Calculated properties

| compound | symmetry | case | theory | result | observed |
|---|---|---|---|---|---|
| B1 AlN | - | - | HSE06@PBE | computed smallest direct gap 6.826 eV | AlN (F-43m): smallest direct gap = 5.93 eV (film, spectroscopic ellipsometry) |
| cubic LaAlO3 | Pm-3m | +2% biaxial strain in the (001) plane, other dimensions held | optB86b-vdW | energy difference ΔE with respect to the unstrained lattice 11.81 meV per atom; mean in-plane stress (negative in compression) 8.647 GPa | - |